DFT results

SnTaO3 in C2 was studied in r2SCAN (remark: doubtful: the gap is so narrow that the bands may be crossed or inverted), where its theoretical direct gap E$_{g}$,dir equals 0.090 eV. Within HSE06, the (100) LaBiO$_{2}$Te surface in I4mm (slab thickness = 4.0 Å) is found to have a theoretical direct gap E$_{g}$,dir of 2.276 eV. Within HSE06, a (110)-oriented film of LiCl (roughly 12 angstroms thick) is found to have a theoretical direct gap E$_{g}$,dir of 5.226 eV. The (11-20) surface of In4PAsSb2 in P3m1 (11.0 Å film) was studied in HSE06, where its theoretical direct gap E$_{g}$,dir equals 1.225 eV. Within HSE03, the (100) surface of KNa2VO4 in I-42m (14.3 Å film) is found to have a theoretical direct gap E$_{g}$,dir of 4.750 eV. Within HSE12, a (001)-oriented film of ZnWO$_{4}$ (approximately 8 Å in thickness, {101}-oriented in the parent tetragonal frame, selenium in place of the outermost oxygen) is found to have a theoretical direct gap E$_{g}$,dir of 1.333 eV. Sr$_{4}$PbSe$_{5}$ in I4/m was studied in HSE06, where its theoretical direct gap E$_{g}$,dir equals 2.768 eV. SrS$_{2}$O$_{6}$ in R3 was studied in r2SCAN, where its theoretical direct gap E$_{g}$,dir equals 6.488 eV. the (001) RbInPo surface in Cmcm (slab thickness = 5.5 Å) was studied in HSE06, where its theoretical direct gap E$_{g}$,dir equals 1.589 eV. Within PBEsol, the (010) MgCdZnS$_{3}$ surface in Imm2 (slab thickness = 7.9 Å) is found to have a theoretical direct gap E$_{g}$,dir of 2.227 eV. the (100) Cd$_{2}$OSe surface in Cmc2$_{1}$ (slab thickness = 3.7 Å) was studied in r2SCAN, where its theoretical direct gap E$_{g}$,dir equals 2.105 eV. BeGeN$_{2}$ in Pna2$_{1}$ was studied in HISS, where its theoretical direct gap E$_{g}$,dir equals 6.040 eV. In experiments on BeGeN2 (Pmc21), the band gap is 4.9 eV (powder, diffuse reflectance). Within HSE06, the (100) surface of TlF3 in Pnma (8.8 Å film) is found to have a theoretical direct gap E$_{g}$,dir of 2.865 eV. Within HSE06, the (110) Pb$_{4}$CdS$_{5}$ surface in I4 (slab thickness = 19.4 Å) is found to have a theoretical direct gap E$_{g}$,dir of 1.808 eV. The (11-20) surface of InAl2NAs2 in P3m1 (5.8 Å film) was studied in HSE06, where its theoretical direct gap E$_{g}$,dir equals 1.574 eV. A free-standing 2D crystal of MgB$_{2}$F$_{8}$ in C2/m (1 ML) was studied in HSE12s, where its theoretical direct gap E$_{g}$,dir equals 11.34 eV.